First-principles data

| crystal | space group | functional | bulk modulus K [GPa] | observed |
|---|---|---|---|---|
| ZnZrO3 (zinc zirconate) | R3c, rhombohedral | rigid-ion Morse (force field) | 180 | - |
| ZnP2 (zinc diphosphide) | I4122, tetragonal | PET-OMAD-S (machine-learned potential) | 62 | ZnP2 (P43212): bulk modulus = 62.91 GPa (listed as experimental) |
| Li3CaRu2Ga6 | R3m, rhombohedral | GGA-PBEsol | 85 | - |
| PdCu2Ga | P4/mmm, tetragonal | MACE-MPA-0 (machine-learned potential) | 139 | - |
| Mg2Be3S4Se | Imm2, orthorhombic | PET-MAD-S 1.6 (machine-learned potential) | 74 | - |
| AuPdSn | Imm2, orthorhombic | MACE-MPA-0 (machine-learned potential) | 67 | - |
| AgNi2Cu3 | P6/mmm, hexagonal | HSE | 124 | - |
| pyrite iridium dioxide | - | r²SCAN | 325 | - |